Computed values

The (110) surface of CuInTe2 in I-42d (6.7 Å film) was studied in PBEsol+D3, where its computed E_g equals 0.37 eV. Experiment gives bulk CuInTe2 (I-42d) a band gap of 1.06 eV.
Nb2P2SeS in Imm2 was studied in DFT-PBEsol, where its computed E_g equals 0.00 eV.